Computed values

Crystal	Symmetry	System	Theory	Remark	Result	measured
Ga3B2P3Sb2	R3m, rhombohedral	-	MACE-MPA-0 (machine-learned potential)	-	cell volume per atom 19.7 Å^3/atom	-
Ti2Ag	I4/mmm, tetragonal	Cu dopant on an Ag site, 1/9 substitution	DFT-r2SCAN	-	ΔE_sub 0.02 eV	-
Ge7Si5	Pm, monoclinic	neutral Si-on-Ge antisite defect (site 7 of 7), periodic cell with 24 atoms	GFN1-xTB (tight binding)	-	calculated maximum gap around the Fermi energy 0.219 eV; calculated occupied-unoccupied gap 0.219 eV	-
Au5Sn	R32	-	vdW-DF3-opt1	-	density of states N(E) averaged over approximately EF ± 0.4 eV 0.288 states/eV per atom	-
MgMoO4	C2/c, monoclinic	-	DFT-r2SCAN	-	calculated maximum gap around the Fermi energy 3.393 eV; calculated occupied-unoccupied gap 3.393 eV	MgMoO4 (C2/m): optical gap = 4.97 eV (the energy at which the edge's Urbach tails converge, from 100 to 500 K, by optical absorption, on a single crystal)
In2Ga3As3Sb2	Cm, monoclinic	(010) slab, 8.5 Å thick	DFT-HSE06	-	ionization potential 5.12 eV	-
Mg4Pt2PdAu	R-3m	(10-10) surface, 3.9 Å film	PET-OMat-S (machine-learned potential)	-	E_surf 1.19 J m⁻²	-
Mg6ZrS8	I4/mmm, tetragonal	P dopant on a S site (6-fold site), 1/16 substitution	mBJ	doubtful	calculated maximum gap around the Fermi energy 1.970 eV	-
PtPd4Cu4	I4/mmm, tetragonal	neutral Cu vacancy defect, 27-atom supercell, referenced to the pure elements	r2SCAN+SOC	doubtful: it includes the strain energy of another functional's geometry	formation energy E_f 1.45 eV	-
Y3Sc2Al2N7	R-3m, rhombohedral	-	DFT-r2SCAN	-	unit-cell parameter a 3.234 angstrom; c 55.02 angstrom	-
2H-AgAlO2	-	Fe dopant on an Ag site, 1/8 substitution	DFT-HSE06	doubtful: the run may have ended in a false, metastable or unconverged electronic or spin state	calculated maximum gap around the Fermi energy 0.871 eV; maximum site-projected spin moment 3.326 μB	undoped AgAlO2 (Pna21): band gap = 2.83 eV
Zr4O	R-3, rhombohedral	C dopant on an O site (site 1 of 2), 1/6 substitution	DFT-HSE06	-	density of states N(E) averaged over approximately EF ± 0.4 eV 0.428 states/eV per atom	-